DFT results

* ordered GeS0.5Se0.5, freestanding sheet, in-plane ε_xx = ε_yy = +1.2%: DFT (PBE) (remark: without LO-TO splitting) top optical phonon 306 cm⁻¹
* CoNiAl2 in P4/mmm: DFT-LDA (remark: without LO-TO splitting) top optical phonon 399 cm⁻¹
* SrPbZrSnO6 in Pm: SevenNet-l3i5 (machine-learned potential) (remark: without LO-TO splitting) top optical phonon 712 cm⁻¹
* NaCl-type yttrium bismuthide: DFT (PBEsol) (remark: without LO-TO splitting) top optical phonon 147 cm⁻¹
* WSTe in R3m: PBE+D3(BJ) (remark: without LO-TO splitting) top optical phonon 392 cm⁻¹
* anatase-type tin dioxide: DFT-LDA (remark: without LO-TO splitting) top optical phonon 748 cm⁻¹ [expt.: SnO2 (rutile, P42/mnm): highest zone-centre phonon = 779.5 cm⁻¹ (powder, 80 K, Raman spectroscopy)]
* ThNi2 in P6/mmm: r2SCAN meta-GGA (remark: without LO-TO splitting) top optical phonon 234 cm⁻¹
* SnZn3O4 in P4/mmm: MACE-MPA-0 (machine-learned potential) (remark: without LO-TO splitting) top optical phonon 498 cm⁻¹
* hcp Sc in P63/mmc, +2.25% biaxial strain in the (10-10) plane: DFT (PBEsol) (remark: without LO-TO splitting) top optical phonon 215 cm⁻¹ [expt.: unstrained Sc (P63/mmc): highest zone-centre phonon = 230.5 cm⁻¹ (inelastic neutron scattering)]
* CdPt7 in Fm-3m: PET-OMat-S (machine-learned potential) (remark: without LO-TO splitting) top optical phonon 202 cm⁻¹
* ordered Ta0.5Nb0.5VO5 in Pm, under biaxial strain of +2.4% in the (100) plane, other dimensions fixed: r2SCAN meta-GGA (remark: without LO-TO splitting) top optical phonon 957 cm⁻¹
* ordered InP0.2As0.8 in I-4, (001) in-plane biaxial strain of +2%: DFT (PBEsol) (remark: without LO-TO splitting) top optical phonon 297 cm⁻¹
* EuGe2-type calcium disilicide: PET-OMat-S (machine-learned potential) (remark: without LO-TO splitting) top optical phonon 433 cm⁻¹ [expt.: CaSi2 (layered Zintl phase, R-3m): highest zone-centre phonon = 415 cm⁻¹ (powder, Raman spectroscopy)]
* ThSbTe in P4/nmm: SevenNet-0 (machine-learned potential) (remark: without LO-TO splitting) top optical phonon 122 cm⁻¹
* ordered Mg0.5Zn0.5O in Pmn21, (001) in-plane biaxial strain of -1%: DFT (PBEsol) (remark: without LO-TO splitting) top optical phonon 592 cm⁻¹
* ordered Si0.5Ge0.25Sn0.25 in P-4m2, (001) in-plane biaxial strain of +2%: GFN1-xTB (tight binding) (remark: without LO-TO splitting) top optical phonon 344 cm⁻¹